First-principles data

r2SCAN+rVV10 predicts that monoclinic FeV₂Se₄ (C2/m) has a largest site-resolved magnetic moment of 3.46 μ_B, a magnetisation μ_0M of 0.00 T, an abs((N_↑ − N_↓)/(N_↑ + N_↓)) at E_F of 0.0 % and a ferromagnetic stabilization energy relative to the lowest competing magnetic order of -16 meV per magnetic atom.
r2SCAN meta-GGA predicts that LaMnNi4 (P-6m2) has a largest site-resolved magnetic moment of 3.57 μ_B, a magnetisation μ_0M of 0.66 T, an abs((N_↑ − N_↓)/(N_↑ + N_↓)) at E_F of 56 % and a ferromagnetic stabilization energy relative to the lowest competing magnetic order of 81 meV per magnetic atom. Measurements on LaMnNi4 (alloy, P6/mmm) find an ordered moment of 3.25 μB (for Mn, 30 K, neutron powder diffraction).
r2SCAN+U predicts that monoclinic Mn₃(BO₃)₂ (manganese orthoborate) (Cc) has a largest site-resolved magnetic moment of 4.14 μ_B, a magnetisation μ_0M of 0.00 T and a ferromagnetic stabilization energy relative to the lowest competing magnetic order of -41 meV per magnetic atom.
r2SCAN+U gives Li11Mn5SbO18 (C2) (remark: the magnetic order is undecided) a largest site-resolved magnetic moment of 2.61 μ_B, a magnetisation μ_0M of 0.57 T and a ferromagnetic stabilization energy relative to the lowest competing magnetic order of 0.0 meV per magnetic atom.